Simulation summary

1. Ta$_2$NaKS$_6$ in No. 123: r2SCAN+D3(BJ) V/N 22 Å3/atom
2. TiPbBaO$_4$ in No. 107: LDA+U V/N 14 Å3/atom
3. NbTaP$_2$ in No. 44: PET-OMat-S (machine-learned potential) V/N 16 Å3/atom
4. ScBN$_2$ in No. 156: LAK V/N 11 Å3/atom
5. GaInAsSb in No. 25, under biaxial strain of -1.5% in the (010) plane: DFT (LDA) V/N 27 Å3/atom
6. Zn3Sb2 in Pn-3m: DFT (PBEsol) V/N 24 Å3/atom
7. Ge3Si in P63mc: DFT (r2SCAN) V/N 22 Å3/atom
8. hexagonal boron nitride, under biaxial strain of +1% in the (0001) plane: rev-vdW-DF2 V/N 9 Å3/atom [lab value: unstrained BN (P63/mmc): volume 9.04 Å³/atom (diffraction)]
9. SnCdSSe in No. 123: DFT (LDA) V/N 22 Å3/atom
10. Al$_8$TaTi$_3$ in No. 44, under biaxial strain of -1% in the (010) plane: DFT (PBEsol) V/N 15 Å3/atom
11. Sn$_2$GdKO$_6$ in No. 123: DFT (PBEsol) V/N 13 Å3/atom
12. ruthenium dioxide (RuO$_2$) in No. 225, under 6 GPa pressure: LAK V/N 9 Å3/atom [lab value: RuO2 (P42/mnm) at ambient pressure: volume 10.45 Å³/atom (diffraction)]
13. MgZnGeSb2 in P-6m2, at 1 GPa: MACE-MPA-0 (machine-learned potential) V/N 27 Å3/atom
14. ZnSnO$_2$ in No. 8: PBE+D3(BJ) V/N 16 Å3/atom
15. Cd2SeTe in R3m: revPBE+D3(BJ) V/N 31 Å3/atom
16. hexagonal DyH3O3 in P63/m: MACE-MPA-0 (machine-learned potential) V/N 9 Å3/atom [lab value: volume 8.74 Å³/atom (diffraction)]